Calculated properties

ordered ZnSe$_{0.25}$S$_{0.75}$ (P$\bar{4}$3m, cubic) was studied in hybrid DFT (HSE06), where its heat of formation equals -0.9 eV atom⁻¹. Within HSE06+D3, BaAg$_{2}$Se$_{2}$ (Pnma, orthorhombic) is found to have a heat of formation of -1.1 eV atom⁻¹. Within r²SCAN+D4, GeTe (Cmc2$_{1}$, orthorhombic) is found to have a heat of formation of 0.0 eV atom⁻¹. In the lab, GeTe (R3m) shows a formation enthalpy of -49.6 kJ/mol (at 298 K). Zr$_{2}$Nb$_{3}$In (P4/mmm, tetragonal) was studied in DFT (r2SCAN), where its heat of formation equals -0.1 eV atom⁻¹. BaCa2Bi3 (Cmcm) was studied in rev-vdW-DF2, where its heat of formation equals -0.8 eV atom⁻¹. FeAl$_{3}$ (P4$_{2}$/mnm, tetragonal) was studied in DFT (r2SCAN), where its heat of formation equals -0.2 eV atom⁻¹. When FeAl3 (C2/m) is measured, the formation enthalpy is -27 kcal/mol (298 K). Within DFT (PBEsol), Sc$_{2}$RhN (P4mm, tetragonal) is found to have a heat of formation of -1.5 eV atom⁻¹. Within r²SCAN+rVV10, ZrNb$_{2}$ (P$\bar{3}$m1, trigonal) is found to have a heat of formation of 0.1 eV atom⁻¹. Pt2TiO6 (Pmn21) was studied in r²SCAN+U, where its heat of formation equals -1.6 eV atom⁻¹. Within DFT (r2SCAN), ZnBe4S5 (I-4) is found to have a heat of formation of -1.2 eV atom⁻¹. Cu8ZnCoTa6O24 (R-3) was studied in r²SCAN+U, where its heat of formation equals -2.1 eV atom⁻¹. Y2Te3 (P2/m) was studied in rev-vdW-DF2, where its heat of formation equals -1.4 eV atom⁻¹. Within r²SCAN+rVV10, KCu$_{3}$S$_{2}$ (P$\bar{3}$m1, trigonal) is found to have a heat of formation of -0.6 eV atom⁻¹. Within r²SCAN+rVV10, Ru2GaGe (Fm-3m) is found to have a heat of formation of -0.3 eV atom⁻¹. Within optB86b-vdW, Tl$_{2}$In (P6$_{3}$/mmc, hexagonal) is found to have a heat of formation of 0.0 eV atom⁻¹. MgO (P6$_{3}$/mmc, hexagonal) was studied in DFT (r2SCAN), where its heat of formation equals -2.9 eV atom⁻¹. As measured, MgO (Fm-3m) has a formation enthalpy of -603 kJ/mol (from combustion enthalpy of the element). Within DFT (r2SCAN), Os$_{4}$AlSi$_{3}$ (R3, rhombohedral) is found to have a heat of formation of -0.4 eV atom⁻¹. Within DFT (r2SCAN), SrMgZn$_{2}$O$_{4}$ (Pmn2$_{1}$, orthorhombic) is found to have a heat of formation of -2.2 eV atom⁻¹. Within r²SCAN+U, NiO2 (Pnma) is found to have a heat of formation of -0.6 eV atom⁻¹. Within DFT (r2SCAN), Ni3In2Sn (P6/mmm) is found to have a heat of formation of -0.2 eV atom⁻¹. ordered Cd$_{0.5}$Zn$_{0.5}$As$_{2}$ (P2$_{1}$/c, monoclinic) was studied in r²SCAN+rVV10, where its heat of formation equals -0.2 eV atom⁻¹. As2Te (P-3m1) was studied in rev-vdW-DF2, where its heat of formation equals 0.1 eV atom⁻¹. Sc$_{3}$AsSeS (P3m1, trigonal) was studied in r²SCAN+rVV10, where its heat of formation equals -1.9 eV atom⁻¹. antifluorite Be$_{2}$B was studied in DFT (r2SCAN), where its heat of formation equals 0.1 eV atom⁻¹. Experimentally, it has a formation enthalpy of -16.7 kcal/mol (298 K).